Calculated properties

BaPd2Ge (10-10) surface [#166], film 12.6 angstroms in thickness
functional: r²SCAN
density of states within about 0.2 eV of the Fermi level: 0.522 states/eV per atom

ZrTiN2 [#99], phosphorus-on-nitrogen substitution (site 3 of 6), 1 out of 24
functional: r²SCAN
substitution energy: 4.4 eV

ScV2Ga4 [I4/mmm], neutral Sc-on-V antisite, 28-atom cell
functional: PBEsol
density of states within about 0.4 eV of the Fermi level: 0.589 states/eV per atom
spin polarisation near the Fermi level: -2.38 %
net spin moment of the cell: 0.634 μB
largest spin moment on one atom: 0.337 μB

Hf5ZrIr4Cu2 [#12]
functional: r²SCAN
volume: 17 Å³/atom

TaRu5Si4 [P4/mmm], (110) surface, 6.2 Å film
functional: r²SCAN
work function: 4.8 eV

Sc3Zn2Ga (11-20) surface [#164], film 4.7 angstroms in thickness
functional: r²SCAN
surface energy: 1.4 J/m2

LiN3 [#166], oxygen-on-nitrogen substitution (1-fold site), 1 out of 24
functional: PBEsol
remark: doubtful: the cell's symmetry or starting geometry may have kept it from a lower structure
largest spin moment on one atom: 0.307 μB

Ta3Ni2 [#139], neutral vacancy on the tantalum sublattice (13-fold site), 25-atom host supercell, Ta-rich regime
functional: PBEsol
formation energy: 3.4 eV

Y2ZnAl (110) surface [#123], film 5.0 angstroms in thickness
functional: r²SCAN
remark: doubtful
density of states within about 0.2 eV of the Fermi level: 1.075 states/eV per atom

Zr4GeC2As, (11-20) thin film, ~8 Å thick, outermost Zr replaced by Hf
functional: optB88-vdW
computed band gap: 0.0 eV

In2Al2NP3 (11-20) surface [#156], film 5.8 angstroms in thickness
functional: CHGNet 0.3.0 (machine-learned potential)
surface energy: 0.4 J/m2

Ti4TaAl5 [#123], lead-on-aluminum substitution (site 2 of 3), 1 out of 20
functional: PBEsol
density of states within about 0.4 eV of the Fermi level: 0.792 states/eV per atom

Mg2OS [#122]
functional: MACE-MPA-0+D3(BJ) (machine-learned potential)
formation energy: -2.1 eV/atom

Cu2MnGeS4 [#31]
functional: HISS
computed widest gap near the Fermi level: 2.277 eV
computed gap between filled and empty levels: 2.277 eV
largest spin moment on one atom: 4.479 μB
lab value: band gap 2.21 eV, ordered moment 4.3 μB (for Mn, neutron diffraction)

Al4PAsSb2 [#82], neutral vacancy on the aluminum sublattice, 40 atoms/cell
functional: r²SCAN
mean outward shift of the defect site's first shell of neighbours: -0.216 Å
largest shift of a host atom: 0.517 Å

BaCoNiP2, (100) thin film, thickness ≈ 8 Å
functional: HSE06
work function: 3.6 eV